Calculated properties

mBJ predicts that the tin scandium tantalum oxide Sn2ScTaO6 in P4/mmm, No. 123 has a calculated smallest direct gap of 2.457 eV. HSE06@PBE predicts that kalsilite (AlKO4Si) in P63, No. 173 (ε_biax = -1% in the (0001) plane) has a calculated smallest direct gap of 6.498 eV. HSE06@PBE predicts that Al4S2SeTe in P3m1, No. 156 has a calculated smallest direct gap of 1.848 eV. HSE06+SOC predicts that zinc-blende SeZn has a calculated smallest direct gap of 2.127 eV. As measured, SeZn (F-43m) has a band gap of 2.58 eV (298 K). mBJ+SOC gives ordered Sn0.25Si0.75 in P3m1, No. 156 (+1.2% uniaxial strain parallel to [1-100]) a calculated smallest direct gap of 0.484 eV. r²SCAN+D3(BJ) predicts that In2SeS in P-6m2 (+1% biaxial strain in the (0001) plane) has a calculated smallest direct gap of 0.817 eV. GW (G₀W₀@PBE) predicts that PtS5SeSn2 in P3m1, No. 156 has a calculated smallest direct gap of 1.888 eV. GGA-PBEsol gives the strontium aluminum titanium oxide SrAl2TiO6 in R32, No. 155 a calculated smallest direct gap of 1.956 eV. HSE06@PBE predicts that ordered K0.8Na0.2Cl in C2/m, No. 12 has a calculated smallest direct gap of 6.285 eV. GW (G₀W₀@PBE) predicts that HfO4Si in Cmmm, No. 65 has a calculated smallest direct gap of 3.767 eV. GGA-PBE predicts that AsCsH2O4 in P21, No. 4 has a calculated smallest direct gap of 3.907 eV. GW (G₀W₀@PBE) predicts that the indium gallium aluminum phosphide InGaAlP3 in P3m1, No. 156 (ε_biax = +3% in the (0001) plane) has a calculated smallest direct gap of 1.549 eV. HSE06@PBE gives ordered Si2.5Ge0.5N4 in Pm, No. 6 (ε_biax = +4.5% in the (001) plane) a calculated smallest direct gap of 4.896 eV. DFT-LDA gives the tin platinum sulfide SnPtS4 in P2/m, No. 10 a calculated smallest direct gap of 0.981 eV. DFT-LDA gives GaAlN2 in R3m (+3% biaxial strain in the (0001) plane) a calculated smallest direct gap of 2.455 eV. PBE0@PBE predicts that the strontium aluminum hafnium oxide SrAl2HfO6 in P4/mmm, No. 123 has a calculated smallest direct gap of 5.379 eV. HSE06@PBE gives F2N2TaY in P-4m2, No. 115 a calculated smallest direct gap of 3.400 eV. HSE gives a free-standing 2D crystal of SSeSn a calculated smallest direct gap of 2.226 eV. GLLB-SC gives HfSnS2Se2 in C2 a calculated smallest direct gap of 2.225 eV. AM05 gives the scandium aluminum oxide ScAlO3 in R3c, No. 161 (pressure: 2 GPa) a calculated smallest direct gap of 4.902 eV. GW (G₀W₀@PBE) gives the sodium phosphide Na3P in Fm-3m, No. 225 a calculated smallest direct gap of 1.340 eV. r²SCAN gives InYTeSe in Ima2 a calculated smallest direct gap of 0.810 eV. GGA-PBE gives Pb3S2Se in I4/mmm, No. 139 a calculated smallest direct gap of 0.392 eV. HSE gives ordered Sn0.5Si0.5O2 in P2, No. 3 a calculated smallest direct gap of 4.010 eV. HSE06@PBE predicts that GeSi11 in C2, No. 5 ([100], [010] shear strain component = +2.25%) has a calculated smallest direct gap of 1.083 eV. PBEsol0 predicts that the lanthanum scandium oxide LaScO3 in P3m1, No. 156 has a calculated smallest direct gap of 5.950 eV. Experimentally, LaScO3 (Pnma) has a band gap of 6.0 eV (onset of optical conductivity). r²SCAN+rVV10 gives Sr2HfPbO6 in I4/m (on the lattice of Sr2HfRuO6) a calculated smallest direct gap of 3.848 eV. GLLB-SC predicts that ordered Si0.25Ge0.75 in P-4m2, No. 115 (ε_biax = -3% in the (001) plane) has a calculated smallest direct gap of 0.922 eV. B3LYP gives TiGeO4 in Cmmm (+2% biaxial strain in the (100) plane, other dimensions held) a calculated smallest direct gap of 2.892 eV. B3PW91 gives PbSSeSn in Pm, No. 6 (ε_biax = -2% in the (001) plane) a calculated smallest direct gap of 1.699 eV. r²SCAN predicts that AsBa2Br2Cs in P-6m2, No. 187 (ε_biax = +1.5% in the (0001) plane) has a calculated smallest direct gap of 1.393 eV. HSE predicts that ScBa2BiO6 in Cmmm (on the lattice of ScPb2BiO6) has a calculated smallest direct gap of 0.683 eV.